Calculated properties

Within r2SCAN, MnHf<sub>2</sub>Mg<sub>2</sub> [#139] is found to have a volume of 19.7 Å³ per atom.
TiCdCs<sub>2</sub>O<sub>4</sub> [#82] was studied in MACE-MPA-0 (machine-learned potential), where its formation energy equals -2.16 eV per atom.
Within PBEsol, Co<sub>6</sub>TaZrSc<sub>4</sub> [#139] is found to have an elastic constant C13 of 87.22 GPa, an elastic constant C33 of 210.8 GPa, an elastic constant C44 of 55.73 GPa, a largest spin moment on one atom of 0.606 μB, a Poisson's ratio (Hill average) of 0.309 and a longitudinal speed of sound in a polycrystal of 5.329 km/s.
C14H14Cl2N2OZn [P-1] was studied in r²SCAN+D3(BJ)-ATM, where its volume equals 10.7 Å³ per atom. When it is measured, the volume is 11.29 Å³/atom (293 K, diffraction).